Within GGA-PBE, tetragonal Pb₂HfTiO₆ (P4mm, No. 99) (remark: doubtful) is found to have an electron effective mass of 1.00 m_e.
Within MACE-MPA-0 (machine-learned potential), sphalerite (zinc sulphide) is found to have an energy relative to the R3m structure of -2.47 meV/atom.
monoclinic Sc₃Ga₂Al₃N₈ (Cm, No. 8) was studied in SCAN (remark: doubtful: it includes the strain energy of another functional's geometry), where its formation energy equals -1.4 eV/atom.
Nb (Im-3m) was studied in vdW-DF-cx, where its volume equals 18 Å³/atom. Experimentally, Nb (Im-3m) has a volume of 18.07 Å³/atom (diffraction).
hexagonal CsLiS (P6₃/mmc, No. 194) was studied in r2SCANh, where its calculated band gap equals 3.5 eV.
Within GGA-PBEsol, rhombohedral ZrMoN₂ (R3̄m, No. 166) (under 10 GPa) is found to have a density of states within about 0.2 eV of the Fermi level of 0.507 states/eV per atom and a mean Fermi velocity of 5.134 10⁵ m/s.
Within MS2, α-magnesium antimonide (+0.5% biaxial strain parallel to (112̄0)) is found to have an energy relative to the unstrained cell of 0.307 meV/atom and a mean in-plane stress, positive in tension of 0.386 GPa.
Within GGA-PBE, orthorhombic CdZnP₄ (F222, No. 22) (same cell size and shape as CdZnAs₄) is found to have a shear modulus (Hill average) of 19.45 GPa, a Young's modulus (Hill average) of 45.18 GPa, a Poisson's ratio (Hill average) of 0.162, a longitudinal speed of sound in a polycrystal of 3.730 km/s and a transverse speed of sound in a polycrystal of 2.369 km/s.
Within GGA-PBE, a sheet of Ge2Al2S5 is found to have a lattice constant a of 3.632 Å, a mean distance to the nearest neighbour of 2.524 Å and a height between the outermost atoms of 12.02 Å.
tetragonal BaSr₃Al₂Nb₂O₁₂ (I4mm, No. 107) was studied in RPBE (remark: doubtful: it includes the strain energy of another functional's geometry), where its formation energy equals -2.7 eV/atom.
Within GGA-PBEsol, GdScTe2 (R-3m) (-1.6% uniaxial strain along [1-100]) (remark: doubtful) is found to have a density of states within about 0.2 eV of the Fermi level of 1.017 states/eV per atom and a spin polarisation near the Fermi level of -45.42 %.
trigonal Ca₆P₃Br₂Cl (P31m, No. 157) was studied in LAK, where its calculated smallest direct gap equals 2.611 eV.